Simulation summary

| crystal | symmetry | experiment | method | electronic contribution to the dielectric constant from r2SCAN |
|---|---|---|---|---|
| cesium thallium iodide CsTl3I4 | Cmmm | - | r²SCAN | 4.50 |
| Li2PbSiO4 | Pmn21 | - | r²SCAN | 3.82 |
| rubidium tantalum oxide RbTaO3 | R3m | - | r²SCAN | 4.79 |
| YAB (YAl3(BO3)4) | - | - | r²SCAN | 3.08 |
| P1 Pa1 S1 | P2_1/c | - | r²SCAN | 17.06 |
| rosiaite-type CaSb2O6 | - | - | r²SCAN | 3.37 |
| H1 I1 O1 Zn1 | Cc | - | r²SCAN | 3.35 |
| O3 Sb2 | Pnma | - | r²SCAN | 4.37 |
| HgAlS2 | C2/m | - | r²SCAN | 5.75 |
| ThNI | P4/nmm | - | r²SCAN | 5.75 |
| cesium cadmium hydride Cs2CdH4 | I4/mmm | - | r²SCAN | 4.19 |
| YCuTe2 | P3m1 | - | r²SCAN | 10.99 |
| O3-NaRhO2 | R-3m | - | r²SCAN | 5.84 |
| CsBSe2 | C2/c | - | r²SCAN | 4.12 |
| gamma-TeO2 | P2_12_12_1 | TeO2 (alpha, tetragonal paratellurite, P41212): electronic permittivity 5.38 (single crystal, along c, 300 K, FT-IR reflectance) | r²SCAN | 4.56 |
| potassium silver phosphide K3Ag3P2 | R-3m | - | r²SCAN | 7.02 |